Simulation summary

When As₄BIn₃ (Pm, monoclinic) (uniaxially strained by +4.5% along [010]) is calculated with PBE, the cell parameter a is 6.762 angstrom, the b-axis length is 4.283 angstrom, the cell length c is 7.094 angstrom, the density is 5.294 g/cc, the average nearest-neighbour interatomic distance is 2.403 angstrom and the minimum first-shell coordination distance d_min of B is 2.087 angstrom. We ran PET-OMAD-S (machine-learned potential) on Ti2NbC2N (I4mm) (-1.5% uniaxial strain along [100]) and found that its energy difference ΔE with respect to the unstrained lattice is 3.002 meV per atom and its uniaxial stress σ (positive in tension) is -6.330 GPa. When a two-dimensional (2D) nanosheet of palladium tantalum niobium sulfide PdTaNbS₆ (biaxial strain ε_∥ = +1%) is calculated with PBEsol, the work function is 5.60 eV. We ran r2SCAN on ordered Ga₁.₅Al₀.₅O₃ (R3, rhombohedral) and found that its formation energy from the elements is -2.41 eV per atom. When O₆Si₂Ti (C222, orthorhombic) (P = 3 GPa) is calculated with PET-OMAD-S (machine-learned potential), the cell volume per atom is 15.3 Å³/atom. When the barium silver tin sulfide BaAg₂SnS₄ (I222, orthorhombic) is calculated with r2SCAN, the cell parameter a is 6.848 angstrom, the b-axis length is 7.239 angstrom, the cell length c is 8.191 angstrom, the density is 4.908 g/cc, the average nearest-neighbour interatomic distance is 2.534 angstrom and the minimum first-shell coordination distance d_min of S is 2.406 angstrom. As measured, it has a = 6.885, b = 7.122, c = 8.136 Å (single crystal, single-crystal X-ray diffraction, on the paper's own axes) and a density of 4.99 g/cm³ (orthorhombic, single crystal, X-ray density). We ran r2SCAN+rVV10 on PtSeTe (P3m1, trigonal) (P = 2 GPa) and found that its lowest Γ-point phonon frequency excluding acoustic modes (imaginary reported as negative) is 130.3 cm⁻¹. We ran r2SCAN+rVV10 on Ca2TaPbO6 (P4/mmm) (at 2.5 GPa) and found that its mean density of states in a window of roughly ±0.2 eV centred on E_F is 0.051 states/eV per atom. We ran Stillinger-Weber (force field) on Cd3SSeTe (P3m1) and found that its isotropic shear modulus μ (Hill approximation) is 27.52 GPa, its modulus of elasticity (Hill average) is 69.78 GPa, its elastic stiffness c11 is 86.02 GPa, its elastic stiffness c12 is 31.09 GPa, its elastic stiffness c13 is 30.03 GPa and its elastic stiffness c33 is 96.78 GPa. We ran HSE06 on the yttrium aluminum nitride YAl₂N₃ (P-3m1, trigonal) and found that its calculated direct band gap is 2.595 eV. When the lanthanum scandium tantalum oxide La₂ScTaO₇ (Cmmm, orthorhombic) is calculated with HSE06, the calculated electronic band gap is 4.28 eV. When CdMoO₆Si (P312, trigonal) is calculated with PBEsol, the calculated electronic band gap is 1.80 eV. When spinel LiO₄Ti₂ (Fd-3m, cubic) (under biaxial strain of -0.75% in the (001) plane) is calculated with MACE-MPA-0 (machine-learned potential), the energy difference ΔE with respect to the unstrained lattice is 0.719 meV per atom and the mean in-plane normal stress in the tension-positive convention is -1.442 GPa. When the cobalt nickel silicide CoNiSi (F-43m, cubic) is calculated with WC, the mean density of states in a window of roughly ±0.2 eV centred on E_F is 1.465 states/eV per atom, the avg. Fermi velocity v_F is 2.060 10⁵ m/s, the near-E_F spin polarization is -60.09 % and the largest single-site spin moment (m_max) is 1.014 μ_B. When ordered Cd₀.₅Zn₀.₅S₀.₅Se₀.₅ (Cm, monoclinic) (under biaxial strain of -1.5% in the (010) plane) is calculated with HSE06@PBE, the calculated electronic band gap is 2.05 eV. Experiment gives Cd0.5Zn0.5S0.5Se0.5 (wurtzite, P63mc) a band gap of 2.45 eV (film, 300 K, optical transmission). When ordered Sc₀.₅Al₀.₅N (P3m1, trigonal) is calculated with PBE, the electron effective mass m* is 1.10 m0. We ran r2SCAN on Ge₂Si₄W₃ (Cm, monoclinic) (under biaxial strain of +0.75% in the (001) plane) and found that its maximum distance from Ge to its first-shell neighbors is 2.703 angstrom and its lattice strain perpendicular to the (001) planes is -0.351 %. We ran r2SCAN on ordered Ti₁.₅Hf₁.₅N₄ (Imm2, orthorhombic) and found that its reciprocal of the direction-averaged inverse hole effective mass is 0.700 m0. When NbP (niobium phosphide) (P-6m2, hexagonal) is calculated with PBE+rVV10L, the mean density of states in a window of roughly ±0.2 eV centred on E_F is 0.255 states/eV per atom. When MoN (molybdenum mononitride) (P6₃/mmc, hexagonal) is calculated with PET-OMat-S (machine-learned potential), the elastic stiffness c44 is 215.8 GPa. We ran PBE+D3 on AlN (P63/mmc) and found that its cell volume per atom is 8.5 Å³/atom. Experiment gives AlN (P63mc) a volume of 10.43 Å³/atom (diffraction). When ordered Sn₀.₂₅Ge₀.₂₅Si₀.₅O₂ (Immm, orthorhombic) (+2% strain along the [100] axis, no transverse cell relaxation) is calculated with PBEsol, the electron effective mass m* is 0.28 m0. We ran r2SCAN on ordered CuAl₀.₅Ga₀.₅O₂ (P-3m1, trigonal) and found that its calculated electronic band gap is 1.72 eV. Experiment gives CuAl0.5Ga0.5O2 (alloy, R-3m) a band gap of 2.84 eV (optical absorption). When ordered In₀.₇₅Ga₀.₂₅Se₀.₇₅S₀.₂₅ (P3m1, trigonal) is calculated with PET-OMAD-S+D3(BJ) (machine-learned potential) (remark: without LO-TO splitting), the highest optical phonon frequency at Γ is 282 cm⁻¹.